Simulation summary

TaCo6Al in P-6m2, neutral Al-on-Co antisite (site 2 of 2), 24-atom cell by DFT (r2SCAN) => mean outward shift of the defect site's first shell of neighbours 0.037 Å, largest shift of a host atom 0.218 Å
Mg3Cd3S2Se4 in P3m1, As substituting for S (next to 4 Mg), 1 in 8 by GAM (remark: doubtful: it includes the strain energy of another functional's geometry) => substitution energy 3.12 eV
Bi5 Sb1 Se3 Te6 in #8 by r²SCAN+D3(BJ) => hole mass (harmonic mean over directions) 0.246 m_e
Y2Sc5InN8 in R3m, neutral Y vacancy (site 2 of 2), 48-atom cell, from the pure elements by DFT (PBEsol) (remark: doubtful) => formation energy 8.57 eV
Br3 Cs1 Zn1(110) slab in #12, 7.7 Å thick layer by HSE12s => calculated smallest direct gap 5.314 eV
K2 Mg2 O7 Si2 in #162 by hybrid DFT (HSE06) => formation energy -2.66 eV/atom
Sc6WSb2 in P-62m, (10-10) surface, 19.6 Å film by DFT (r2SCAN) => mean distance to the nearest neighbour 2.869 Å, distance between the film's outermost nuclei 17.78 Å, shortest distance between two atoms 2.733 Å
Ge15 Si1 in #42, Al on the Ge site (AlGe) (site 4 of 5), 1/30 substitution by hybrid DFT (HSE06) (remark: doubtful: it includes the strain energy of another functional's geometry) => substitution energy 0.50 eV
Ti3Ru2Pt in P4/mmm, (110) surface, 4.4 Å film by hybrid DFT (HSE06) => calculated band gap 0.00 eV
Ag2 Se1 Sr1 Te1 in #156, neutral vacant Sr site (VSr), simulation box of 30 atoms by TPSSh => calculated gap between filled and empty levels 0.000 eV
TaRhP in Pnma by DFT (r2SCAN) => volume 14.1 Å³/atom
bixbyite In2O3 in #206, Y on the In site (YIn) (site 2 of 2), 1/16 substitution by DFT (PBEsol) => lattice constant a 10.19 Å, mean distance from the doped site to its 6 nearest neighbours 2.248 Å, change in volume per atom 0.778 %
Cu2 Nb1(100) slab in #139, 4.1 Å thick layer by hybrid DFT (HSE06) (remark: doubtful: it includes the strain energy of another functional's geometry) => surface energy 2.04 J/m2
W3O8 in P2/c by optB88-vdW => density of states within about 0.4 eV of the Fermi level 0.425 states/eV per atom
I4 K2 Na1 Tl1 in #10, neutral vacant K site (VK) (site 2 of 2), simulation box of 32 atoms by DFT (r2SCAN) => mean outward shift of the defect site's first shell of neighbours 0.135 Å, largest shift of a host atom 0.184 Å
Hf1 N7 Ti1 Zr5 in #8, Cl on the N site (ClN) (site 2 of 7), 1/21 substitution by DFT (r2SCAN) => lattice constant a 5.602 Å, lattice constant b 3.233 Å, lattice constant c 18.57 Å, mean distance from the doped site to its 6 nearest neighbours 2.562 Å, change in volume per atom 2.692 %
matlockite-type EuOCl, F on the O site (FO), 1/8 substitution by DFT (PBEsol) => substitution energy -2.26 eV
Al5 Cu1, slab cut parallel to the (110) plane, parent-cubic {111} orientation, with a thickness of about 9 Å by HSEsol (remark: doubtful) => density of states within about 0.2 eV of the Fermi level 0.356 states/eV per atom
B3As2Sb in I-4m2, S substituting for As, 1 in 10 by SCAN (remark: doubtful: it includes the strain energy of another functional's geometry) => substitution energy 1.65 eV
Al3 Np1 in #221, Zr on the Np site (ZrNp), 1/8 substitution by HISS (remark: not the ground state) => density of states within about 0.4 eV of the Fermi level 0.393 states/eV per atom, spin polarisation near the Fermi level 14.06 %, net spin moment of the cell 23.95 μB, largest spin moment on one atom 3.603 μB
Ir1 Pd3 Sc2 Si4 in #115 by hybrid DFT (HSE06) => density of states within about 0.4 eV of the Fermi level 0.318 states/eV per atom
beta-TeO3, Se on the Te site (SeTe), 1/8 substitution by DFT (r2SCAN) => calculated widest gap near the Fermi level 1.677 eV, calculated gap between filled and empty levels 1.677 eV; vs measured: undoped TeO3 (VF3-type rhombohedral (phase I, beta-TeO3), R-3c): band gap = 3.25 eV (powder)
Mn2Rh3Sb in P-3m1, (11-20) surface, 8.7 Å film by DFT (PBEsol) => mean distance to the nearest neighbour 2.568 Å, distance between the film's outermost nuclei 6.914 Å, shortest distance between two atoms 2.509 Å
Hf2 S1 Se5 Ti1 in #156, neutral vacant Hf site (VHf) (next to 3 S and 3 Se), 36-atom simulation cell, with respect to the elemental phases by DFT (LDA) (remark: doubtful: it includes the strain energy of another functional's geometry) => formation energy 6.28 eV